DFT results

tetragonal SnNa2MgS4 [P-42m] by rSCAN (remark: doubtful: it includes the strain energy of another functional's geometry) => formation energy -1.1 eV per atom
trigonal Au2Pd2AgNi [P3m1] by DFT-HSE06 (remark: doubtful) => formation energy -0.1 eV per atom
ScBi4Se7 [P-3m1] by DFT (LDA) (remark: doubtful: it includes the strain energy of another functional's geometry) => formation energy -0.6 eV per atom
monoclinic ordered Zr0.5Ti0.5Se2 [P2/m] by revTPSS (remark: doubtful: it includes the strain energy of another functional's geometry) => formation energy -1.3 eV per atom
monoclinic Ni3Ru7 [C2/m] by DFT-HSE06 (remark: doubtful: it includes the strain energy of another functional's geometry) => formation energy 0.3 eV per atom
trigonal Ti3HfC2Se2 [P3m1] by PET-OMat-S (machine-learned potential) => formation energy -1.1 eV per atom
Pt3Se4Te2 [Cm] by rev-vdW-DF2 => formation energy -0.4 eV per atom
C8H7PO2 [P21] by HSE06+D3(BJ) (remark: doubtful: it includes the strain energy of another functional's geometry) => formation energy -0.1 eV per atom
tetragonal AuAgNi8La4Sb6 [I-42m] by SevenNet-0 (machine-learned potential) => formation energy -0.6 eV per atom
rhombohedral Zn4HgS2Te3 [R3m] by DFT-r2SCAN => formation energy -0.5 eV per atom
rock-salt scandium phosphide by DFT-r2SCAN => formation energy -1.7 eV per atom; vs measured: formation enthalpy -343 kJ/mol (298 K, Knudsen effusion at 1767-2209 K)
tetragonal IrW2Ta2 [I4/mmm] by r2SCAN+rVV10 (remark: doubtful: it includes the strain energy of another functional's geometry) => formation energy -0.2 eV per atom
MoZn2Cu [I4/mmm] by DFT-PBEsol => formation energy 0.3 eV per atom
LiSnCl3 [Pm] by SCAN => formation energy -1.5 eV per atom
hexagonal Zn3Pt2Y [P6/mmm] by PET-OMat-S (machine-learned potential) => formation energy -0.7 eV per atom
hexagonal AlTi4C2S [P-6m2] by PET-OMAD-S (machine-learned potential) => formation energy -1.1 eV per atom
orthorhombic CaSO [Imm2] by r2SCAN+D3(BJ)-ATM => formation energy -2.0 eV per atom
CaTiH6 [R-3m] by DFT-HSE06 => formation energy -0.1 eV per atom
trigonal BeCd3SeTe3 [P3m1] by PBEsol+D3(BJ) (remark: doubtful: it includes the strain energy of another functional's geometry) => formation energy -0.3 eV per atom
tetragonal Al2In2PSb3 [P4mm] by PET-OMAD-S (machine-learned potential) => formation energy 0.0 eV per atom
orthorhombic Al4CuRu3 [Pmmm] by AM05 => formation energy -0.6 eV per atom
monoclinic ordered GaTe0.25S0.75 [Pm], P1 order with 39% unlike pairs by PBEsol+D3(BJ) (remark: doubtful: it includes the strain energy of another functional's geometry) => formation energy -0.6 eV per atom
tetragonal Ir4MnGe6 [I-42m] by DFT-r2SCAN (remark: not the ground state) => formation energy -0.3 eV per atom
rhombohedral Cr2LiIO6 [R3] by DFT-HSE06 => formation energy -1.5 eV per atom